First-principles data

We ran r²SCAN on SrCuBiSe3 (space group P21/m, no. 11) (remark: doubtful) and found that its directionally averaged hole effective mass (harmonic mean) is 1.275 mₑ.
Measurements on LuVO4 (I41/amd) find an optical gap of 3.76 eV (at an unstated temperature, by optical absorption, on a single crystal). We ran HSE on scheelite LuVO4 (at 5 GPa) and found that its theoretical band-gap energy is 4.35 eV.
We ran M08-SO on Mg5S4Te (space group R3m, no. 160) and found that its theoretical band-gap energy is 3.43 eV.
We ran r²SCAN on Na3Li3TePo2 (space group Imm2, no. 44) and found that its a-axis length is 5.002 Å, its lattice parameter b is 14.99 Å, its unit-cell parameter c is 7.072 Å, its mass per unit volume is 3.979 g cm⁻³, its average distance from each atom to its closest neighbor is 3.034 Å and its minimum first-shell distance around Na is 3.026 Å.
When antiperovskite Ti3InC (space group Pm-3m) is calculated with GGA-PBEsol, the cell volume per atom is 14.8 A^3/atom.
When HfTi5W2Zn4 (space group I4/mmm, no. 139) is calculated with r²SCAN, the electronic DOS in a window of about ±0.4 eV centered on the Fermi energy is 0.803 states/eV per atom.
We ran r²SCAN on Sc3AlO6 (space group R-3, no. 148) and found that its E_f is -3.73 eV per atom.
When PbCl4 (space group C2/c, no. 15) (at 3 GPa) is calculated with r²SCAN+D3(BJ), the distance from Cl to its farthest first-shell neighbor is 2.391 Å and the volume change is -16.57 %.
We ran HSE12 on Pb3Si5 (space group I-42m, no. 121) and found that its cell volume per atom is 26.5 A^3/atom.
When NaO (space group C2/m, no. 12) is calculated with r²SCAN, the static dielectric constant κ is 4.8.
When Ta3NbAs4Se4 (space group Pm) is calculated with r²SCAN, the cell volume per atom is 19.3 A^3/atom.
When FeMn4 (space group I4/m, no. 87) is calculated with r²SCAN (remark: not the ground state; doubtful; without LO-TO splitting), the highest Γ-point phonon frequency is 263 cm-1.
When MgTi2Ir3 (space group P4/mmm, no. 123) is calculated with HISS, the theoretical band-gap energy is 0.00 eV.
As measured, MgAl2O4 (cubic spinel, Fd-3m) has a refractive index of 1.72 (ceramic). When MgAl2O4 (space group Cmcm, no. 63) is calculated with HSE06+BSE, the n at 589 nm including e–h interaction is 1.800.
When CdHg2ZnS4 (space group Cm, no. 8) (-1.5% uniaxial strain along [100], other dimensions held) is calculated with HSE, the theoretical minimum direct band gap is 1.377 eV, the E_strain is 1.806 meV atom⁻¹ and the longitudinal stress in uniaxial tension (+) or compression (−) is -1.601 GPa.
When CrVO4-type TlPO4 is calculated with PET-OMAD-S (machine-learned potential), the bulk modulus is 69 GPa.
We ran r²SCAN+rVV10 on tetragonal scheelite BiVO4 and found that its E_f is -2.17 eV per atom.
When MnFePtGa (space group F-43m, no. 216) is calculated with MACE-MPA-0 (machine-learned potential), the cell volume per atom is 13.8 A^3/atom.
We ran MGGAC on RuPt (space group I41/amd, no. 141) and found that its electronic DOS in a window of about ±0.2 eV centered on the Fermi energy is 0.988 states/eV per atom and its mean Fermi velocity ⟨vF⟩ is 4.868 10⁵ m/s.
When Ta9Sn2Pb (space group C2/m, no. 12) (-3.6% biaxial strain in the (100) plane) is calculated with GGA-PBEsol (remark: doubtful: the result may have an error that comes from the set-up or the analysis), the strain perpendicular to the (100) plane is 7.359 %.
When NbPtNi4 (space group F-43m) is calculated with PET-OMat-S (machine-learned potential) (remark: without LO-TO splitting), the highest Γ-point phonon frequency is 408 cm-1.
We ran TPSS on Ba2AgAs (space group R3m) (remark: doubtful: it includes the strain energy of another functional's geometry) and found that its E_f is -0.68 eV per atom.
When Ta4W (space group R-3m, no. 166) (-4.5% uniaxial strain along [11-20]) is calculated with GGA-PBEsol, the softest optical mode frequency at q = 0 (negative if unstable) is 128.1 cm-1.
We ran GGA-PBEsol on PdPbF6 (space group R-3m) (remark: doubtful) and found that its directionally averaged hole effective mass (harmonic mean) is 2.381 mₑ.